{"compound": "CH7P7O4", "space_group": "Pc, monoclinic", "system": "+2% biaxial strain in the (100) plane", "method": "HSE06+D3", "theoretical band gap [eV]": 1.90}
{"compound": "Ag2 S2 Te1 Ti1", "space_group": "Cmc2_1, orthorhombic", "method": "TPSSh", "theoretical band gap [eV]": 1.34}
{"compound": "Te3 Ti2", "space_group": "R-3, rhombohedral", "method": "HSE06", "theoretical band gap [eV]": 0.00}
{"compound": "Hf3 Pb1", "space_group": "Cmcm, orthorhombic", "method": "PBEsol", "theoretical band gap [eV]": 0.00}
{"compound": "Al3 Mo2", "space_group": "I4/mmm, tetragonal", "method": "rMS-RPBEl", "theoretical band gap [eV]": 0.00}
{"compound": "C2 Cl4 N3 P1", "space_group": "Cmcm, orthorhombic", "method": "HISS", "theoretical band gap [eV]": 5.47}
{"compound": "Re1 Se4 Sn1", "space_group": "C2/m, monoclinic", "method": "HSE06", "theoretical band gap [eV]": 0.00}
{"compound": "Hg1 Pb1 Te2", "space_group": "P-4m2, tetragonal", "method": "LDA", "theoretical band gap [eV]": 0.00}
{"compound": "Mo3 Ni2 Ru3", "space_group": "P4mm, tetragonal", "system": "on the lattice of W3Mo3Ni2", "method": "r2SCAN", "theoretical band gap [eV]": 0.00}
{"compound": "AlSb", "space_group": "F-43m", "method": "GW (G₀W₀@PBE)", "theoretical band gap [eV]": 1.70, "lab value": "band gap 1.6 eV"}
{"compound": "Ti2TaMoRh2", "space_group": "P4mm", "method": "HSE06", "theoretical band gap [eV]": 0.00}
{"compound": "Co3 Mn1 Pt2", "space_group": "C2/m, monoclinic", "system": "+0.75% uniaxial strain along [010]", "method": "HISS", "theoretical band gap [eV]": 0.00}